Task: estimate the HSE12s result for IrPdCuGa (space group F-43m, cubic) (at 5 GPa).
Answer: volume per atom 13.1 Å3/atom

Task: estimate the DFT-r2SCAN result for Bi2Ge2O7 (space group C2/m) (at 12 GPa).
Answer: volume per atom 12.2 Å3/atom

Task: estimate the BEEF-vdW result for 2H-NbSe2 (space group P6_3/mmc, hexagonal).
Answer: volume per atom 24.1 Å3/atom
Experiment gives it a volume of 21.44 Å³/atom (diffraction).

Task: estimate the MS1 result for BaSr2S3 (space group Immm).
Answer: volume per atom 31.5 Å3/atom

Q: What does rigid-ion Morse (force field) give for CaAl2Si2O8 (space group P-3, trigonal)?
A: The volume per atom is 12.4 Å3/atom.
As measured, CaAl2Si2O8 (P-1) has a volume of 12.86 Å³/atom (diffraction).

Q: What does DFT-HSE06 give for AgSc2AsSe2 (space group I-4m2, tetragonal) (+1% uniaxial strain along [100])?
A: The volume per atom is 28.0 Å3/atom.

Task: estimate the DFT-PBEsol result for AgCuHgGeSe4 (space group I-4, tetragonal).
Answer: volume per atom 24.2 Å3/atom

Task: estimate the rVV10 result for Au2N2C2SO (space group Pm, monoclinic) (+2% biaxial strain in the (001) plane).
Answer: volume per atom 18.4 Å3/atom